Simulation summary

| Formula | Space group | System | Method | Remark | Result | experimental value |
|---|---|---|---|---|---|---|
| CsKSbF6 | P3m1 | on the lattice of CsKBiF6 | SevenNet-0 (machine-learned potential) | without LO-TO splitting | highest Γ-point phonon frequency 467 cm-1 | - |
| Zn4SSe3 | I-42m, No. 121 | +2% strain applied along the [001] axis | DFT-PBEsol | - | atomic volume 21.6 Å³ per atom | - |
| La3TlZn2 | P-3m1, No. 164 | - | DFT (LDA) | - | average DOS within approximately ±0.4 eV of the Fermi level 0.950 states/eV per atom | - |
| In4Al3P6Sb | Cm, No. 8 | - | DFT-r2SCAN | without LO-TO splitting | highest Γ-point phonon frequency 430 cm-1 | - |
| LaCo2Ga | R-3m | - | DFT-r2SCAN | - | crystallographic density Dx 6.947 g/cm^3; average nearest-neighbor distance 2.506 Å; unit cell dimension a 4.193 Å; cell parameter along the c axis 15.38 Å; mean bond length between the Co site and its 10 nearest neighbours 2.756 Å | - |
| AlInGa4P2Sb4 | Cm | - | PET-OMat-S (machine-learned potential) | - | atomic volume 28.0 Å³ per atom | - |
| full-Heusler VFe2Si | - | at p = 7.5 GPa | DFT-PBEsol | - | atomic volume 10.5 Å³ per atom | VFe2Si (Fm-3m) at ambient pressure: volume 11.15 Å³/atom (diffraction) |
| Li2Ba2BiAs | P-6m2 | - | PET-OMat-S+D3(BJ) (machine-learned potential) | - | atomic volume 29.3 Å³ per atom | - |
| CdGa4Bi4Se | R3m | - | DFT-HSE06 | - | ΔEf -0.18 eV per atom | - |
| HgBiAs | R3m, No. 160 | using the HgSbAs cell parameters | DFT-PBEsol | - | average nearest-neighbor distance 2.849 Å; mean bond length between the Bi site and its 3 nearest neighbours 2.799 Å | - |
| Cu3Al | Pmm2, No. 25 | - | DFT-PBEsol | - | atomic volume 12.0 Å³ per atom | - |
| Ti5HfN6 | P-3m1, No. 164 | - | r2SCAN+SOC | - | atomic volume 9.8 Å³ per atom | - |
| K2NaLiSSe | Pmm2, No. 25 | biaxially strained by +1% in the (100) plane, cell otherwise fixed | DFT-PBEsol | without LO-TO splitting | highest Γ-point phonon frequency 293 cm-1 | - |
| LuTiSbO6 | P312, No. 149 | using the LuHfSbO6 cell parameters | HSE06+BSE | doubtful | lowest direct exciton binding energy 0.802 eV; optical gap (lowest bright exciton) 3.332 eV; index of refraction n at a wavelength of 589 nm accounting for electron-hole attraction 2.213 | - |
| L12 VPt3 | - | -3% strain applied along the [001] axis | DFT-PBEsol | - | calculated energy gap 0.00 eV | - |
| InMnVF6 | P312 | - | DFT-r2SCAN | - | atomic volume 16.6 Å³ per atom | - |
| Si3C | C2/m, No. 12 | (001)-plane biaxial strain: +1.5% | DFT-PBEsol | - | unit cell dimension a 12.93 Å; cell parameter along the b axis 3.381 Å; cell parameter along the c axis 6.009 Å; crystallographic density Dx 2.708 g/cm^3; average nearest-neighbor distance 1.972 Å; minimum first-shell coordination distance d_min of Si 2.001 Å | - |
| TaVNi6 | Cmmm | +1% uniaxial strain along [100] | DFT-r2SCAN | - | atomic volume 11.5 Å³ per atom | - |
| SnGe3C6 | I-4m2, No. 119 | - | GFN1-xTB (tight binding) | - | atomic volume 11.2 Å³ per atom | - |
| chalcopyrite MgSiP2 | - | - | r2SCANh | - | calculated smallest direct gap 2.091 eV | band gap 2.34 eV (chalcopyrite, UV-vis-NIR transmittance) |
| In6WO12 | R-3, No. 148 | (0001)-plane biaxial strain: +1.5% | B3LYP | - | calculated smallest direct gap 3.984 eV | - |
| MoN | P6_3/mmc, No. 194 | (11-20)-plane biaxial strain: +2.4% | DFT-r2SCAN | - | atomic volume 10.3 Å³ per atom | unstrained MoN (P63mc): volume 10.01 Å³/atom (diffraction) |
| BaGeP2 | I-42d, No. 122 | - | DFT-HSE06 | - | calculated smallest direct gap 1.453 eV | - |
| V2MoZn | Immm | - | DFT-PBEsol | - | atomic volume 13.6 Å³ per atom | - |